[r2SCAN] CeZnIn (P6₃/mmc, #194), +2.25% biaxial strain parallel to (11-20) (remark: doubtful: it relaxed to a cell whose proportions differ from the given one's by over 8%): net magnetic moment μ = 0.40 μ_B/atom
[r2SCAN] Nb₂O₅ (Pmma, #51), -2% biaxial strain parallel to (001): mean atomic volume = 12.1 Å3/atom; vs experiment: unstrained Nb2O5 (C2/c): volume = 11.91 Å³/atom (diffraction)
[CHGNet 0.3.0 (machine-learned potential)] Sc₂NiGaO₆ (R3, #146): mean atomic volume = 10.9 Å3/atom
[PBEsol] Co3Ag2Cu2 (Cm), at 5 GPa: distance from Cu to its farthest first-shell neighbor = 3.415 Å, volume change = -3.046 %
[LAK] TiRu2Si (Fm-3m), +1% uniaxial strain along [110], other dimensions held: calculated band-gap energy = 0.25 eV; vs experiment: unstrained TiRu2Si (Fm-3m): band gap = 0.24 eV (polycrystal)
[r2SCAN] Au₃Ag₄ (I4/mmm, #139): mean density of states in a window of roughly ±0.2 eV centred on E_F = 0.249 states/eV per atom
[HSE06+D3(BJ)] C₉H₁₄F₆N₂O₄ (P2₁, #4): electron effective mass m* = 7.73 m_0
[r2SCAN] MgIn2SiN4 (I-42m), +0.8% biaxial strain in the (001) plane: calculated band-gap energy = 1.66 eV
[SevenNet-l3i5 (machine-learned potential)] trigonal BaSi₂, +1.6% [11-20] uniaxial strain: total energy per atom referenced to zero strain = 0.766 meV atom⁻¹, uniaxial stress (tension positive) = 0.580 GPa
[PBEsol] TiNbAl₆ (Cmme, #67), 2 GPa: mean density of states in a window of roughly ±0.4 eV centred on E_F = 0.308 states/eV per atom
[EAM (force field)] AuAg6 (R-3m), at 7.5 GPa: mean atomic volume = 16.3 Å3/atom
[r2SCAN] Lu6In2O (Fm-3m), -1% biaxial strain in the (001) plane: mean density of states in a window of roughly ±0.2 eV centred on E_F = 0.892 states/eV per atom, total energy per atom referenced to zero strain = 2.142 meV atom⁻¹, mean in-plane stress σ_∥ (positive = tensile) = -1.342 GPa
[r2SCAN] Y₄SnPTe₂ (Imma, #74): Debye temperature derived from elastic moduli = 298.5 K
[MACE-MPA-0 (machine-learned potential)] PtNi₂In₄ (R-3m, #166), -1.5% [0001] uniaxial strain: total energy per atom referenced to zero strain = 0.842 meV atom⁻¹, uniaxial stress (tension positive) = -0.932 GPa
[MACE-MPA-0 (machine-learned potential)] Zr₂ScRu₃ (Immm, #71): formation energy per atom = -0.45 eV/atom
[PET-OMat-S (machine-learned potential)] Sn₇Ge₄Si (P3m1, #156): mean atomic volume = 30.9 Å3/atom
[AM05] Ag2FeCuP2O8 (P-4), on the lattice of Ag2FeCuAs2O8: mean density of states in a window of roughly ±0.4 eV centred on E_F = 0.267 states/eV per atom, spin polarization around the Fermi energy = -81.67 %, largest on-site spin moment = 3.713 μB
[PBEsol] wurtzite HgTe (P6₃mc, #186) (remark: doubtful): mean atomic volume = 34.6 Å3/atom; vs experiment: HgTe (F-43m): volume = 33.70 Å³/atom (diffraction)
[HSE12s] MnTiF₆ (P-1, #2), (010) in-plane biaxial strain of -3%, no out-of-plane cell relaxation: largest on-site spin moment = 4.444 μB
[TPSS] Ba2PbTe3 (P-3m1), -1% biaxial strain in the (0001) plane: reciprocal of the direction-averaged inverse hole effective mass = 0.575 m_0
[r2SCAN] In2Al3N5 (C2/m), +2% biaxial strain in the (001) plane: mean atomic volume = 10.4 Å3/atom
[PBEsol] Pb₂HgS₂Te (Cm, #8) (remark: doubtful): ε_∞ (isotropic average) = 16.77, long-wavelength index of refraction (isotropic average) = 4.096
[MS1] PoCl₂ (Fm-3m, #225): mean density of states in a window of roughly ±0.2 eV centred on E_F = 1.115 states/eV per atom, mean magnitude of the group velocity on the Fermi surface = 4.285 10⁵ m/s, total-energy difference E − E_P4/mmm = 217.3 meV atom⁻¹
[PET-OMat-S (machine-learned potential)] AuSnBi (P-43m): polycrystalline shear modulus in the Voigt-Reuss-Hill approximation = 7.79 GPa, polycrystalline Young's modulus (Hill) = 22.50 GPa, elastic stiffness coefficient c11 = 88.38 GPa, elastic stiffness coefficient c12 = 55.39 GPa, elastic stiffness coefficient c44 = 4.47 GPa, polycrystalline Poisson's ratio ν (Hill average) = 0.444